First-principles data

| crystal | symmetry | system | experiment | functional | remark | magnetization M [Bohr magnetons per atom] |
|---|---|---|---|---|---|---|
| CoAg(11-20) surface | P-6m2 | film thickness 5.3 Å | - | WC | - | 0.88 |
| full-Heusler VMn2Al(110) surface | - | film thickness 6.2 Å | - | LDA | doubtful | 0.79 |
| PdNi3 | Pmmm | - | Ni0.75Pd0.25 (alloy, Fm-3m): saturation moment per atom 0.59 μB | PBEsol | - | 0.57 |
| AlFe | Pm-3m | (110) surface, 6.0 Å film | - | PBE | - | 0.79 |
| nickel monoxide (NiO) | Fm-3m | (001)-oriented surface, film thickness 4.1 Å | - | HSE06 | not the ground state | 1.00 |
| α-titanium(III) chloride | - | - | - | LDA | - | 0.25 |
| PrScAgZn | P4mm | - | - | r²SCAN | - | 0.65 |
| FePdNi | Imm2 | - | - | PBEsol | - | 1.23 |